formula, space group, system, functional, remark, result, measured
Ga2C, P-3m1, -, PET-MAD-S 1.6 (machine-learned potential), -, volume 13 Å³/atom, -
monoclinic KSePS, Cc, -, PBEsol, -, mean electronic relative permittivity 5.154; long-wavelength refractive index (mean over directions) 2.270, -
cubic ScNi₄Cu, F4̄3m, at a pressure of 2 GPa, WC, -, density of states within about 0.2 eV of the Fermi level 1.036 states/eV per atom, -
Ti4N3, I4/mmm, -, PET-MAD-S 1.6 (machine-learned potential), -, volume 11 Å³/atom, -
AgCdAlS3, Cm, -, r2SCAN, doubtful, hole mass (harmonic mean over directions) 1.196 m_e, -
tetragonal TaAl₂, P4/mmm, -, r2SCAN, -, volume 21 Å³/atom, -
MgY3N, Pm-3m, +1.5% biaxial strain in the (001) plane, LDA (VWN), "doubtful: the average over energy may be far from the value at the Fermi level itself, and can even change the other way", density of states within about 0.2 eV of the Fermi level 1.083 states/eV per atom, -
trigonal ordered InP₀.₇₅As₀.₂₅, P3m1, -, r2SCAN, without LO-TO splitting, highest zone-center phonon 332 cm-1, -
2H-niobium diselenide, P6₃/mmc, +1.5% (0001) biaxial strain, r²SCAN+rVV10, -, volume 23 Å³/atom, unstrained NbSe2 (P63/mmc): volume = 21.44 Å³/atom (diffraction)
Fr2CsK3I6, C2/m, -, r2SCAN, -, hole mass (harmonic mean over directions) 1.301 m_e, -
tetragonal Ta₂W₂Mo, I4mm, -, optB86b-vdW, -, formation energy -0.1 eV/atom, -
tetragonal LaLuCu₂O₂Se₂, P4mm, -2% (100) biaxial strain, r2SCAN, -, "energy relative to the unstrained cell 7.487 meV/atom; mean in-plane stress, positive in tension -3.633 GPa", -
orthorhombic CuC₄N₃, Ima2, -, PET-OMat-S+D3(BJ) (machine-learned potential), without LO-TO splitting, highest zone-center phonon 2286 cm-1, -
rhombohedral KSc₂NbO₆, R3, with the lattice vectors of KLu₂NbO₆, PBEsol, -, lowest optical phonon at the zone centre (negative if imaginary) 87.44 cm⁻¹; mean electronic relative permittivity 4.500; long-wavelength refractive index (mean over directions) 2.121; birefringence (extraordinary less ordinary index) -0.085, -
ScZrRu2, P4/mmm, -, PBEsol+DMFT, -, largest lasting moment of a d shell in the paramagnet 0.067 μB; largest instantaneous moment of a d shell 1.448 μB; mass enhancement of the quasiparticles 1.068, -
NiAs-type SnCu, -, -2.4% (101̄0) biaxial strain, HSE03, -, "mean in-plane stress, positive in tension -3.115 GPa", -
tetragonal MoWAl, I4mm, -, r2SCAN, -, "density of states within about 0.2 eV of the Fermi level 0.738 states/eV per atom; mean Fermi velocity 3.697 10⁵ m/s; Drude plasma energy (mean over directions) 4.972 eV; Drude plasma energy (in the basal plane) 4.463 eV; Drude plasma energy (along c) 5.858 eV; resistivity times mean free path, ρλ (mean over directions) 9.297 10⁻¹⁶ Ω m²", -
rhombohedral CdHfO₃ (cadmium hafnate), R3̄, -, r²SCAN+D3(BJ), without LO-TO splitting, highest zone-center phonon 661 cm-1, -
orthorhombic Ga₃AsS₂, Immm, -, MS-PBEl, -, density of states within about 0.2 eV of the Fermi level 0.252 states/eV per atom, -
rock-salt zirconium monophosphide, -, -, PET-MAD-S 1.6 (machine-learned potential), -, volume 19 Å³/atom, volume = 18.30 Å³/atom (diffraction)
monoclinic CsSnFBr₂, P2₁/m, at a pressure of 3 GPa, PBEsol, -, lowest optical phonon at the zone centre (negative if imaginary) 42.20 cm⁻¹, -
cubic Sn₇C, P4̄3m, +3% [001]/[110] shear strain, PBEsol, -, calculated band gap 0.0 eV, -
trigonal BaLuO₆Br, P312, -, r2SCAN, -, volume 16 Å³/atom, -
tetragonal Hf₂Pt₃, I4/mmm, -, HSE06, -, volume 18 Å³/atom, -